First-principles data

Calculations on Ni$_3$(BO$_3$)$_2$ kotoite with r²SCAN yield a ρ of 4.91 g/cm^3, a formation energy ΔE$_{cp}$ relative to the most competing phases of -9 meV atom⁻¹ and an atomization energy per atom of 5.76 eV atom⁻¹.

Calculations on YAlSe$_3$ [Cmc2$_1$] with rev-vdW-DF2 yield a volume per atom of 27.5 Å3/atom.

Calculations on Sc$_2$OsSn (110) [Fm$\bar{3}$m] (slab: large) with r²SCAN yield a H adsorption energy (r2SCAN) of -1.283 eV, a r²SCAN adsorption energy of CO of -2.87 eV and a r2SCAN adsorption energy of H relative to that of CO of 1.59 eV.

Calculations on RbPt$_4$Si$_4$ [I4/m] with r²SCAN yield a B$_0$ of 130 GPa.

Calculations on BiSc$_4$Se$_3$ [Pmmm] with GGA-PBEsol yield a G of 42 GPa and an E of 107 GPa.

With r²SCAN, we obtain for 1T''-NbTe$_2$ a net spin moment of 0.00 μB per atom.

With r²SCAN, we obtain for Li12K3RbSi4O16 [I4/m] an electronic contribution to the dielectric constant from r2SCAN of 2.60.

Calculations on Ta3AsTe3 [P63/m] with r²SCAN yield a G of 52 GPa and an E of 129 GPa.

With r2SCAN+rVV10, we obtain for Zn$_2$TeSe [P3m1] a shallow-donor binding energy in the hydrogenic effective-mass approximation of 19.8 meV, an a$_B$* of a hydrogen-like donor of 36.8 Å and a static relative permittivity ε$_r$ screening a point charge of 9.8.

With r2SCANh, we obtain for LuBi$_7$Ti$_{16}$O$_{44}$ [P1] an E$_f$ of -2.85 eV atom⁻¹.

Calculations on Sc$_6$Co$_5$ [I4/mmm] (elements: metals) with r²SCAN yield a minimum anti-site pair energy of 2.17 eV.

Calculations on BaPtAl$_6$ [Imm2] with r²SCAN yield a ρ of 5.08 g/cm^3, a formation energy ΔE$_{cp}$ relative to the most competing phases of 57 meV atom⁻¹, an atomization energy per atom of 4.14 eV atom⁻¹ and an electronic DOS g(E$_F$) of 0.35 per eV per atom.

With r2SCAN+rVV10, we obtain for MgZn$_2$Te$_2$S [Imm2] a G of 23 GPa and an E of 59 GPa.

With r²SCAN, we obtain for Zr$_{32}$GeTe$_{31}$ [Cm] an E$_f$ of -1.00 eV atom⁻¹.

With r2SCAN+U, we obtain for Ni2CoV3(PO4)6 [R3] an E$_f$ of -2.28 eV atom⁻¹.

Measurements on Ti6Si2B (P-62m) find a volume of 14.86 Å³/atom (diffraction). Calculations on Ti$_6$Si$_2$B [P$\bar{6}$2m] with GGA-PBEsol yield a volume per atom of 14.3 Å3/atom.

Calculations on Tl on Bi's site in Ba2Bi2O5 [P21/c] with the study of a defect (r2SCAN, against HSE06's band edges) yield a mid-gap defect formation energy in the most favourable chemical-potential limit of 0.60 eV.

With r²SCAN, we obtain for HfVP (101) [Pnma] a work function of 3.66 eV.

With r²SCAN, we obtain for Sm$_2$Pd$_4$Ga$_3$ [C2/m] (remark: 4f moments left out) a net spin moment of 0.00 μB per atom.

With r²SCAN, we obtain for interstitial P in ScPdPt6 [P4/mmm] (remark: sensitive to the k-mesh) an interstitial phosphorus binding energy of 0.16 eV.

Calculations on Y$_3$GaTe$_2$ [Immm] with r²SCAN yield an E$_f$ of -1.32 eV atom⁻¹.

Calculations on Mn$_3$Al (001) [I4/mmm] with r²SCAN (remark: on the Mn side of (001), next to Mn) yield a ΔE‡_diss(N$_2$*, r²SCAN) of 1.46 eV and a r²SCAN transition state energy for dissociative chemisorption of N$_2$ of -0.082 eV.

With r2SCAN+rVV10, we obtain for K$_4$MgBr$_6$ (05$\bar{5}$4) [R$\bar{3}$c] a specific surface energy of 0.30 J/m².

Calculations on ilmenite-type CdSnO$_3$ (0001) with r²SCAN yield an ionization potential of 6.43 eV.